DFT results

compound	space group	case	theory	remark	result	experiment
half-Heusler ScPtSb	F-43m	neutral Sc-on-Sb antisite, 24-atom cell	PBEsol	-	total spin moment per cell 1.992 μB; largest on-site spin moment 0.233 μB	-
tetragonal Fe$_3$Mn	P4/mmm, #123	neutral manganese vacancy defect ($\mathrm{Vac_{Mn}}$), cell size N$_{atoms}$ = 32	PBEsol	-	avg. 1NN radial relaxation around the defect (+ outward, − inward) -0.055 Å; maximum host-atom displacement 0.056 Å	-
rhombohedral Sb$_2$Te$_3$	R$\bar{3}$m, #166	freestanding sheet, 1L	PBE+D3(BJ)	-	cleavage energy 0.49 J/m^2	-
trigonal Bi$_2$PbSb$_2$Te$_7$	P3m1, #156	germanium-on-antimony substitution ($\mathrm{Ge_{Sb}}$) (site 2 of 2), on 1 of 6 sublattice sites	PBE+D3(BJ)	-	unit cell dimension a 4.339 Å; lattice parameter c 23.65 Å; mean distance between the dopant and its 6 nearest neighbours 3.063 Å; change in cell volume per atom -0.773 %	-
tetragonal MoO$_3$	P4/nmm, #129	-	CHGNet 0.3.0 (machine-learned potential)	-	volume 15.0 Å^3/atom	MoO3 (Pnma): volume 12.69 Å³/atom (diffraction)
monoclinic AlGa$_2$As$_3$	Cm, #8	neutral arsenic vacancy defect ($\mathrm{Vac_{As}}$) (next to 1 Al and 3 Ga), cell size N$_{atoms}$ = 30	PBEsol	-	theoretical largest eigenvalue gap in the neighborhood of the Fermi level 0.322 eV; theoretical E$_{LUMO}$ − E$_{HOMO}$ 0.000 eV	-
Janus PtSSe	-	freestanding sheet, 3-layer stack	PBE	doubtful	DOS near E$_F$ (about ±0.2 eV) 0.152 states/eV per atom	-
tetragonal TlCsClI (110)	P4mm, #99	6.8 Å thick film	PET-OMat-S+D3(BJ) (machine-learned potential)	-	surface energy 0.14 J/m^2	-